Simulation summary

Zr₄FeIr₃ (No. 139) by optB88-vdW => density of electronic states g(E) within roughly 0.2 eV on either side of the Fermi level 0.741 states/eV per atom, spin polarization near E_F 17.52 %, maximum spin magnetic moment on a single atom 1.629 Bohr magnetons
Hf₄CoGa (No. 124) by HSE => formation enthalpy -0.24 eV atom⁻¹
BeSiSb2 (Pmm2) by HSE => calculated band-gap energy 0.40 eV
Cu₂PbS₂Te (No. 44), 1.5 GPa by GGA-PBEsol => V/N 22.3 Å³ per atom
HfV₄CN₄ (No. 160), using the HfNb₄CN₄ cell parameters by GGA-PBEsol (remark: doubtful) => net magnetization 0.06 μB/atom
Al₂Se₅ (No. 12), 4.5 GPa by r2SCAN+D3(BJ) (remark: doubtful) => harmonic average of the effective mass of holes over crystal directions 0.804 m_0
TiCu₂Zn (No. 123) by GGA-PBEsol => bulk modulus 139 GPa
C18H10F2N2 (P21/c) by r2SCAN+D3(BJ) (remark: doubtful) => average electron effective mass 2.73 m_0
C10H7F2N3O (P-1), at 0.5 GPa by SevenNet-0+D3(BJ) (machine-learned potential) => V/N 9.6 Å³ per atom; vs measured: C10H7F2N3O (P-1) at ambient pressure: volume = 10.66 Å³/atom (294 K, diffraction)
AgVS₂ (No. 160) by GGA-PBEsol => V/N 15.6 Å³ per atom
borazine (BNH₂), 1.5 GPa by r2SCAN+D3(BJ) => harmonic average of the effective mass of holes over crystal directions 6.072 m_0
Ti3Nb2V2N7 (R3m), +0.75% biaxial strain in the (0001) plane by r²SCAN => unit-cell edge length a 3.020 angstrom, c-axis length 51.54 angstrom, density 6.476 g/cm³, mean nearest-neighbour distance 2.114 angstrom, shortest V–X distance (X in the first shell) 2.079 angstrom, maximum first-shell V–neighbour separation r_max 2.096 angstrom
PdPt2NiGe2 (P3m1) by LAK => calculated band-gap energy 0.00 eV
Hf₃Zr₂TiPd₆ (No. 35) by HSE => formation enthalpy -0.70 eV atom⁻¹
SbAl₃N₂P₂ (No. 156) by GGA-PBEsol => V/N 15.4 Å³ per atom
InGaSb₂ (No. 166) by PBEsol+D3 (remark: doubtful: it includes the strain energy of another functional's geometry) => formation enthalpy 0.01 eV atom⁻¹
Mg₃MnO₄ (No. 47), +0.8% isotropic strain within the (010) plane by GGA-PBEsol => net magnetization 0.00 μB/atom
VSn (P213) by HSE => formation enthalpy 0.11 eV atom⁻¹
ZrGeSeTe₃ (No. 36) by rev-vdW-DF2 => formation enthalpy -0.61 eV atom⁻¹
MgZn3Se4 (Cc) by PET-OMAD-S (machine-learned potential) => formation enthalpy -0.80 eV atom⁻¹
C₄H₁₀F₄GeS₂ (No. 14), 1.5 GPa by PBEsol+D3(BJ) (remark: doubtful) => average electron effective mass 3.32 m_0
Ti₈AgPdZn₂ (No. 139), uniaxial strain ε = +0.5% along [001] by PET-MAD-S 1.6 (machine-learned potential) (remark: doubtful: it relaxed to a cell whose proportions differ from the given one's by over 8%) => V/N 16.4 Å³ per atom
InAl₃N₄ (No. 6), +3% isotropic strain within the (001) plane by MACE-MPA-0+D3(BJ) (machine-learned potential) => elastic strain energy 21.76 meV atom⁻¹, direction-averaged in-plane stress σ_ip (positive for tension) 9.765 GPa
Ti3Ni3PtAs4 (Cm) by GGA-PBEsol => harmonic average of the effective mass of holes over crystal directions 1.300 m_0